Calculated properties

InSbTe3 [P21/m], elements: metals | r2SCAN+rVV10 | E_form of the lowest-energy stoichiometric antisite pair -0.05 eV
Pd3S8 [R-3] | r2SCAN | density 4.74 g/cm^3 | energy above the lowest-energy combination of other phases 57 meV per atom | cohesive energy 3.49 eV per atom | density of states at the Fermi level 0.39 per eV per atom
Al2SiTe [I-42d], (110) slab, atoms: as cut | band alignment in G0W0 (on r2SCAN's bands) | quasiparticle ionisation energy (IE) from G_0W_0 5.66 eV | electron affinity χ at the G_0W_0 level 3.84 eV
ZrCu2Zn [Fm-3m], (110) surface | r2SCAN | E_surf 1.82 J/m²
Ag3BaTe3 [P63/m], (30-31) slab | r2SCAN | E_surf 0.33 J/m²
FeOCl-type zirconium nitride bromide | r2SCAN+rVV10 | density 4.76 g/cm^3 | energy above the lowest-energy combination of other phases 42 meV per atom | cohesive energy 5.97 eV per atom
Ru8MgSr7F48 [P1] | HSE06 | calculated bandgap 2.36 eV
Mg2AsN3 [Cmc21], oxygen at an interstitial site (O_i) | r2SCAN, against HSE06's band edges | defect donor level below the conduction band edge 3.02 eV | EA − EV 2.79 eV | ionisation energy of the defect's deepest level with respect to the closer band edge 1.31 eV
ordered InAs0.5P0.5 [P-4m2] | HSE06 | calculated Eg^dir 0.82 eV | calculated Eg (with SOC) 0.73 eV
ZnTiNb2O8 [C2/c], (010) surface, slab: large | the study of adsorption in HSE06 (starting from r2SCAN's structures) | ΔE_ads(OH) at the HSE06 level 2.00 eV
Sn2PdK6 [R-3m], (01-12) slab | r2SCAN | E_surf 0.24 J/m²
CoSrOSe [P63mc] | r2SCAN+rVV10 | modulus of rigidity 32 GPa | elastic modulus 83 GPa
AlCdCuS3 [C2221] | HSE06 | calculated Eg^dir 2.43 eV | calculated Eg (with SOC) 2.41 eV | density 3.98 g/cm^3 | energy above the lowest-energy combination of other phases 20 meV per atom
BaGdCuO5B [P4bm], neutral oxygen vacancy (V_O), O-rich chemical potentials | r2SCAN | E_f 3.15 eV
HgAg2GeTe2S2 [C2], (010) slab | r2SCAN+rVV10 (remark: may be polar) | E_surf 0.41 J/m²
manganese trifluoride [R-3c] | r2SCAN | atomic volume 13.5 Å³/atom [measured: MnF3 (C2/c): volume = 12.55 Å³/atom (diffraction)]